Simulation summary

When a (11-20)-oriented Au2BiSn surface [P-6m2] (6.7 Å thick film) is calculated with r2SCAN+SOC, the work function is 4.45 eV.
We ran HSE on a (010)-oriented CuHgIS surface [Pna21] (12.5 Å thick film) and found that its calculated smallest direct gap is 2.049 eV.
We ran r²SCAN on BiRhS [P213] and found that its calculated widest gap near the Fermi level is 0.577 eV and its calculated gap between filled and empty levels is 0.577 eV.
We ran BLYP on AlTi3 [Pmmn] (remark: doubtful: it includes the strain energy of another functional's geometry) and found that its energy of formation is -0.25 eV per atom. Measurements on AlTi3 (P63/mmc) find a formation enthalpy of -96 kJ/mol.
We ran MACE-MPA-0 (machine-learned potential) on a (001)-oriented Ge6Nb2Ta surface [C222] (13.5 Å thick film) and found that its surface energy is 1.42 J/m².
We ran EAM (force field) on AgCuFe2Pd6 [Cm] and found that its volume is 14.1 Å³ per atom.
We ran r2SCAN+D4 on a (100)-oriented Br4CsGa surface [Pnma] (12.2 Å thick film) and found that its ionization potential is 7.14 eV.
We ran MACE-MPA-0 (machine-learned potential) on mercury on the zinc site (Hg_Zn) (site 2 of 2) in NiZn3Zr4 [P4/mmm] (1 out of 12) and found that its substitution energy is 0.53 eV.
We ran vdW-DF on HfNiBi [Pmma] (remark: doubtful: the average over energy may be far from the value at the Fermi level itself, and can even change the other way) and found that its density of states within about 0.4 eV of the Fermi level is 0.597 states/eV per atom.
We ran SevenNet-l3i5 (machine-learned potential) on Mg4SSe3TeZn [P1] and found that its transverse speed of sound in a polycrystal is 2.175 km/s and its elastic Debye temperature is 243.0 K.
When a two-dimensional crystal of Br2FY [Immm] (thickness 1 layer) is calculated with HSE06+D3, the electron affinity is 3.25 eV.
We ran r²SCAN on AlFe3Ga [R-3m] and found that its volume is 13.6 Å³ per atom.
When silver on the tantalum site (Ag_Ta) in AlB2-type B2Ta [P6/mmm] (1 out of 24) is calculated with r²SCAN, the density of states within about 0.4 eV of the Fermi level is 0.296 states/eV per atom.
When As2CoRhS2 [P21] is calculated with HLE17, the median energy of the optical transitions is 2.654 eV.
We ran HSE on rhenium on the lithium site (Re_Li) in antifluorite Li2O (2.5% Re doping) (remark: doubtful: the result may have an error that comes from the set-up or the analysis) and found that its mean distance from the doped site to its 4 nearest neighbours is 2.191 Å.
We ran EAM (force field) on a (110)-oriented Ti2W surface [I4/mmm] (6.8 Å thick film) and found that its surface energy is 1.70 J/m².
We ran r²SCAN on the (010) surface of Ti2NiAs [P21/m] (3.6 Å film) and found that its work function is 3.94 eV.
We ran HSE on Mg2AlGa3Ge2N8 [Cm] and found that its onset of strong absorption (10 per μm) is 4.506 eV, its reflectance at 589 nm is 15.15 %, its refractive index at 589 nm is 2.273, its extinction coefficient at 589 nm is 0.057, its refractive index at 193 nm is 2.628 and its extinction coefficient at 193 nm is 0.473.
When Cd4ZnHgTe6 [P1] is calculated with PET-OMAD-S (machine-learned potential), the volume is 33.2 Å³ per atom.
We ran r²SCAN on the (100) surface of MgNb2S4 [Pnnm] (8.6 Å film) and found that its mean distance to the nearest neighbour is 2.454 Å, its distance between the film's outermost nuclei is 7.706 Å and its shortest distance between two atoms is 2.410 Å.
When a (11-20)-oriented AgBiSr surface [P63mc] (4.9 Å thick film) is calculated with HSE, the calculated smallest direct gap is 0.618 eV.
We ran TASK on a two-dimensional crystal of S4TiZr and found that its ionization potential is 6.62 eV.
We ran HSE on Ag substituting for Sn in Pb3SnSe2Te2 [P4mm] (1 in 4) and found that its calculated gap between filled and empty levels is 0.000 eV.
We ran B3LYP on S substituting for O (site 2 of 4) in FeNbO4 [C2/m] (1 in 24) (remark: not the ground state) and found that its calculated widest gap near the Fermi level is 2.315 eV, its calculated gap between filled and empty levels is 2.315 eV, its net spin moment of the cell is 30 μB and its largest spin moment on one atom is 4.094 μB. Experimentally, undoped FeNbO4 (alloy, Pbcn) has a band gap of 2.08 eV (photoelectrochemical spectral response).